Computed values

Compound & Space group & System & expt. & Functional & Theoretical minimum vertical band gap [eV] \\
\hline
ScBiO$_{3}$ & #140 & - & - & mBJ & 2.129 \\
orthorhombic SrH$_{2}$ & - & -1.2% biaxial strain in the (001) plane & - & RPBE & 3.983 \\
MoW$_{3}$S$_{6}$Te$_{2}$ & #6 & - & - & PBE+D3(BJ) & 1.262 \\
HfZr2TiO8 & C222 & +1% biaxial strain in the (001) plane & - & HSE & 4.595 \\
ordered MoSe$_{1.5}$Te$_{0.5}$ & #156 & +1% uniaxial strain along [11-20] & MoSe1.5Te0.5 (alloy, P63/mmc): optical gap 1.42 eV (1 layer, photoluminescence peak) & HSE06@PBE & 1.640 \\
In$_{2}$GeSiO$_{7}$ & #8 & -2% uniaxial strain along [010] & - & HSE06@PBE & 4.321 \\
ordered Al$_{0.75}$In$_{0.25}$P & #215 & on the lattice of Al3InAs4 & - & HSE & 2.250 \\
ordered SnS$_{0.5}$Se$_{0.5}$ & #31 & - & - & rev-vdW-DF2 & 0.819 \\